* C₁₀H₁₈Br₂N₄S₂Sn (P1̄, no. 2), P = 6 GPa: r2SCAN+D3(BJ) (remark: doubtful: the cells may differ in a second way, such as a distortion that only some of them made, so their differences needn't come from the stated change) lowest optical phonon at the zone centre (negative if imaginary) 63.86 cm⁻¹
* LiSeAsS (Cm): DFT (LDA) lowest optical phonon at the zone centre (negative if imaginary) -42.49 cm⁻¹, onset of strong absorption (10 per μm) 0.510 eV, reflectance at 589 nm 50.91 %, refractive index at 589 nm 2.588, extinction coefficient at 589 nm 2.866, refractive index at 193 nm 2.042
* ZrPd₅Ga (P4/mmm, no. 123): hybrid DFT (HSE06) lowest optical phonon at the zone centre (negative if imaginary) 103.0 cm⁻¹
* BaCaTi₂O₆ (Pmm2, no. 25), at the lattice parameters of BaSrTi₂O₆: DFT (r2SCAN) lowest optical phonon at the zone centre (negative if imaginary) -62.06 cm⁻¹
* LuF₃ (Pm3̄m, no. 221), +1.2% uniaxial deformation along [001]: DFT (PBEsol) lowest optical phonon at the zone centre (negative if imaginary) 94.95 cm⁻¹, mean electronic relative permittivity 2.026, long-wavelength refractive index (mean over directions) 1.423, birefringence (extraordinary less ordinary index) 0.001; vs experimental value: unstrained LuF3 (Pnma): electronic permittivity 2.453 (along c, 295 K, polarized infrared reflectance), refractive index 1.525 (at 589 nm, only one index listed)
* MgPtO3 (P6322): DFT (PBEsol) lowest optical phonon at the zone centre (negative if imaginary) 140.1 cm⁻¹, mean electronic relative permittivity 5.339, long-wavelength refractive index (mean over directions) 2.311, birefringence (extraordinary less ordinary index) 0.592
* SrCuMnGe₂ (I4̄m2, no. 119): HSEsol lowest optical phonon at the zone centre (negative if imaginary) 81.97 cm⁻¹
* C₇H₁₂Cl₆N₆O₆ (C2, no. 5), P = 1 GPa: r2SCAN+D3(BJ) lowest optical phonon at the zone centre (negative if imaginary) 50.27 cm⁻¹
* BaRh₃Zn₂ (P6/mmm, no. 191): PET-OMat-S (machine-learned potential) lowest optical phonon at the zone centre (negative if imaginary) 39.03 cm⁻¹
* C₁₃H₁₀N₄S₅ (C2, no. 5), P = 2 GPa: PET-OMat-S+D3(BJ) (machine-learned potential) lowest optical phonon at the zone centre (negative if imaginary) -35.34 cm⁻¹
* AgW3 (Fm-3m), on the lattice of FeW3: EAM (force field) lowest optical phonon at the zone centre (negative if imaginary) 189.0 cm⁻¹
* MgHfCo₂ (Fm3̄m, no. 225): PET-OMat-S (machine-learned potential) lowest optical phonon at the zone centre (negative if imaginary) 183.6 cm⁻¹
* Y₃Ru₂In (P4/mmm, no. 123): hybrid DFT (HSE06) lowest optical phonon at the zone centre (negative if imaginary) 69.92 cm⁻¹
* V₃Re₅ (P4/mmm, no. 123): PET-OMat-S (machine-learned potential) lowest optical phonon at the zone centre (negative if imaginary) 71.76 cm⁻¹
* LuIn₂BiTe₄ (P2/m, no. 10): DFT (PBEsol) lowest optical phonon at the zone centre (negative if imaginary) 24.66 cm⁻¹
* WNb₂Co (R3̄m, no. 166): PET-OMat-S (machine-learned potential) lowest optical phonon at the zone centre (negative if imaginary) -48.19 cm⁻¹
* ScHf₄Tl₅ (P4/mmm, no. 123): PET-OMat-S (machine-learned potential) lowest optical phonon at the zone centre (negative if imaginary) 27.22 cm⁻¹
* Pt2Ni3CoAl6 (Amm2): PET-OMat-S (machine-learned potential) lowest optical phonon at the zone centre (negative if imaginary) 39.34 cm⁻¹
* PbSn₄Te₅ (I4/m, no. 87): PET-OMat-S (machine-learned potential) lowest optical phonon at the zone centre (negative if imaginary) -33.54 cm⁻¹
* Cd₄Zn₃S₂Se₅ (R3m, no. 160): PET-OMat-S (machine-learned potential) lowest optical phonon at the zone centre (negative if imaginary) -130.2 cm⁻¹
* TlRbK2Cl4 (P2/m): DFT (PBEsol) lowest optical phonon at the zone centre (negative if imaginary) 37.40 cm⁻¹, mean electronic relative permittivity 2.816, onset of strong absorption (10 per μm) 4.488 eV, reflectance at 589 nm 8.724 %, refractive index at 589 nm 1.838, extinction coefficient at 589 nm 0.000
* Ag₂Cu₄Al (R3m, no. 160): EAM (force field) lowest optical phonon at the zone centre (negative if imaginary) 37.35 cm⁻¹
* Fe₄MnPd₂Ni (P4/mmm, no. 123): MACE-MPA-0 (machine-learned potential) lowest optical phonon at the zone centre (negative if imaginary) 104.8 cm⁻¹
* NbCo₄Ag₅ (P4/mmm, no. 123): PET-OMat-S (machine-learned potential) lowest optical phonon at the zone centre (negative if imaginary) 42.31 cm⁻¹
* Mn₂Ag₅Ga (Pbam, no. 55): DFT (PBEsol) (remark: not the ground state) lowest optical phonon at the zone centre (negative if imaginary) 28.42 cm⁻¹
* PdNiAuIn (Pmmm, no. 47): PET-OMat-S (machine-learned potential) lowest optical phonon at the zone centre (negative if imaginary) 80.39 cm⁻¹
* Cd4S2SeTe (P3m1): Stillinger-Weber (force field) lowest optical phonon at the zone centre (negative if imaginary) 47.73 cm⁻¹
* Rh7Sn3 (C2/m): MACE-MPA-0 (machine-learned potential) lowest optical phonon at the zone centre (negative if imaginary) 66.41 cm⁻¹
* UHg₂ (P6/mmm, no. 191): hybrid DFT (HSE06) (remark: doubtful) lowest optical phonon at the zone centre (negative if imaginary) 50.85 cm⁻¹
* BaPbRhGe₂ (I4mm, no. 107): DFT (PBEsol) lowest optical phonon at the zone centre (negative if imaginary) 65.10 cm⁻¹
* C₃H₅AuFN (P2₁/m, no. 11): rVV10 lowest optical phonon at the zone centre (negative if imaginary) 30.62 cm⁻¹
* CoNi₂Ag₃Pt₆ (Pm, no. 6): SevenNet-0 (machine-learned potential) lowest optical phonon at the zone centre (negative if imaginary) 41.33 cm⁻¹